Computed values

crystal; symmetry; case; theory; remark; net magnetic moment μ [μB/atom]; observed
Ag3CuRu2; Amm2; -; OFR2; -; 0.13; -
RhCo3Ag3Pt; P-4m2; -; r²SCAN; -; 0.93; -
V2NbCo3; P4/mmm; -; PBEsol; -; 0.45; -
UPAs; P4/nmm; -; AM05; -; 0.42; -
Ca2VO4; I-42d; FM state; LDA+U; -; 0.14; -
ordered Ta0.5Nb0.5Co2Al; P4/mmm; -; PBEsol+SOC; -; 0.49; -
HfMoSn2Se8; C2/m; (010) biaxial strain, ε = -2.25%; rev-vdW-DF2; -; 0.02; -
full-Heusler MnFe2Si; -; (001) biaxial strain, ε = -2%; LDA; -; 0.74; unstrained MnFe2Si (Fm-3m): saturation moment per atom 0.4625 μB (2 K, spontaneous magnetization)
Mn5Ga2Ge; I-4m2; +2% biaxial strain in the (001) plane, other dimensions held; PBEsol; not the ground state; 0.00; -
Mn3WO6; R-3; -; optB88-vdW+U; not the ground state; 1.50; -
FePt3; I4/mmm; (001) biaxial strain, ε = +1.5%; HSE06; -; 1.19; unstrained FePt3 (disordered fcc, Fm-3m): saturation moment per atom 1 μB (disordered by cold working, low temperature)
beta-MnO2; P42/mnm; -; SCAN; -; 0.00; -
TiReS4; P-3m1; under 4 GPa; LDA; -; 0.02; -
HoY2O4I; P4/mmm; -; r²SCAN; -; 0.50; -
Fe6InSb; P4/mmm; +3.6% biaxial strain in the (001) plane; SOGGA11; -; 1.84; -
MoAu5; P-62m; -; vdW-DF-cx; -; 0.15; -